## LaCuOTe (space group P4/nmm)
r²SCANh results
volume: 20.5 Å³ per atom

## Eu3In2P4 (space group Pnnm)
vdW-DF-cx results
volume: 23.9 Å³ per atom
experiment: volume = 25.59 Å³/atom (90 K, diffraction)

## PrPt2 (space group Fd-3m)
vdW-DF3-opt2 results
volume: 19.6 Å³ per atom
experiment: volume = 19.09 Å³/atom (diffraction)

## Bi2ZnB2O7 (space group Pba2)
BLYP results
volume: 13.1 Å³ per atom
experiment: volume = 12.13 Å³/atom (293 K, diffraction)

## α-Sr3(PO4)2 (space group R-3m)
BLYP results
volume: 13.7 Å³ per atom
experiment: volume = 12.76 Å³/atom (300 K, diffraction)

## calciotantite (CaTa4O11)
HSEsol results
volume: 12.6 Å³ per atom
experiment: volume = 12.81 Å³/atom (diffraction)

## alpha-dicobalt silicide
optB86b-vdW results
volume: 10.5 Å³ per atom
experiment: volume = 10.89 Å³/atom (diffraction)

## FeB-type TiSi (space group Pnma)
revPBE results
volume: 15.2 Å³ per atom

## titanium trisulfide (space group P2_1/m, No. 11)
revPBE+D3 results
volume: 17.1 Å³ per atom
experiment: volume = 18.12 Å³/atom (293 K, diffraction)

## K2 S5 Sn2 (space group C2/c, No. 15)
PBEsol results
volume: 26.2 Å³ per atom

## ytterbium arsenide (space group Fm-3m, No. 225)
vdW-DF3-opt2 results
volume: 23.8 Å³ per atom
experiment: volume = 23.12 Å³/atom (diffraction)

## δ′-LiAl3
revPBE+D3 results
volume: 15.2 Å³ per atom

## diamond cubic Si (space group Fd-3m)
r²SCAN+rVV10 results
volume: 20.1 Å³ per atom
experiment: volume = 20.02 Å³/atom (298 K, diffraction)

## monoclinic bismuth iron molybdate
B3LYP results
volume: 14.5 Å³ per atom

## Cu12 S13 Sb4 (space group I-43m, No. 217)
LAK results
volume: 20.2 Å³ per atom
experiment: volume = 19.00 Å³/atom (295 K, diffraction)

## CdCl2 (space group R-3m)
HSE06 results
volume: 28.4 Å³ per atom
experiment: volume = 24.94 Å³/atom (diffraction)

## L12 LuPt3
MS2 results
volume: 16.2 Å³ per atom
experiment: volume = 16.33 Å³/atom (diffraction)

## columbite-type calcium metaniobate
rVV10 results
volume: 12.9 Å³ per atom
experiment: volume = 12.41 Å³/atom (diffraction)

## FeB-type hafnium monosilicide
revTPSS results
volume: 16.7 Å³ per atom
experiment: volume = 16.97 Å³/atom (diffraction)

## osmium digermanide (space group C2/m, No. 12)
r2SCAN results
volume: 15.8 Å³ per atom

## rocksalt europium(II) oxide
AM05 results
volume: 15.4 Å³ per atom
experiment: volume = 17.01 Å³/atom (diffraction)

## Ba1 O8 Se1 V2 (space group Pnma, No. 62)
MS2 results
volume: 14.2 Å³ per atom
experiment: volume = 14.02 Å³/atom (296 K, diffraction)

## Ir1 Nb3 (space group Pm-3n, No. 223)
MS2 results
volume: 16.8 Å³ per atom
experiment: volume = 16.89 Å³/atom (diffraction)

## cesium nitrate (space group P3_1, No. 144)
MS2 results
volume: 17.9 Å³ per atom
experiment: volume = 18.00 Å³/atom (diffraction)